Crystal & Symmetry & System & Theory & Remark & Highest zone-center phonon [cm-1] & observed \\
\hline
ordered In$_{0.5}$Ga$_{0.5}$Y$_{2}$As$_{3}$ & Cm & - & MACE-MPA-0 (machine-learned potential) & without LO-TO splitting & 199 & - \\
AlCu$_{2}$BSe$_{4}$ & I$\bar{4}$ & [001] axis strained uniaxially by -3% & PBEsol & without LO-TO splitting & 551 & - \\
V$_{3}$C$_{2}$N & Immm & under biaxial strain of +0.5% in the (001) plane & r2SCAN & without LO-TO splitting & 690 & - \\
ordered TaSi$_{0.5}$Ge$_{0.5}$ & P2/m & - & HSE06 & without LO-TO splitting & 383 & - \\
CuPd$_{2}$Cd & Fm$\bar{3}$m & using the ZnPd$_{2}$Cu cell parameters & MACE-MPA-0 (machine-learned potential) & without LO-TO splitting & 225 & - \\
GaAl2Sb3 & I-4m2 & at 1 GPa & PET-OMat-S (machine-learned potential) & without LO-TO splitting & 337 & - \\
rocksalt ZnO & Fm$\bar{3}$m & under uniaxial strain of -1.5% in the [111] direction, other dimensions fixed & r2SCAN & without LO-TO splitting & 257 & unstrained ZnO (P63mc): highest zone-centre phonon 551.7 cm⁻¹ (single crystal, 10 K, inelastic neutron scattering) \\
LiTaIrGa & F-43m & - & PET-OMat-S (machine-learned potential) & without LO-TO splitting & 418 & - \\
NiSnO3 & R-3 & -2.25% uniaxial strain along [11-20] & B3LYP & without LO-TO splitting & 635 & - \\
ZnBaGe & P6$_{3}$/mmc & - & r2SCAN & without LO-TO splitting & 190 & - \\
Mo$_{3}$AlV$_{4}$ & Fmmm & - & SevenNet-0 (machine-learned potential) & without LO-TO splitting & 281 & - \\
Na$_{3}$H$_{2}$At & I4/mmm & (001) biaxial strain, ε$_{∥}$ = +2%, ε$_{⊥}$ = 0 & r2SCAN & without LO-TO splitting & 771 & - \\
Mo3SSe5 & P3m1 & - & rVV10 & without LO-TO splitting & 352 & - \\
Cu$_{3}$Nb & P4/nmm & using the NbAu$_{3}$ cell parameters & PBEsol & without LO-TO splitting & 167 & - \\
wurtz-stannite Cu$_{2}$MgSiSe$_{4}$ & - & under +2.25% shear between [010] and [100] & r2SCAN & without LO-TO splitting & 415 & - \\
Sr2SnO3F2 & P4/nmm & - & PBEsol & without LO-TO splitting & 685 & - \\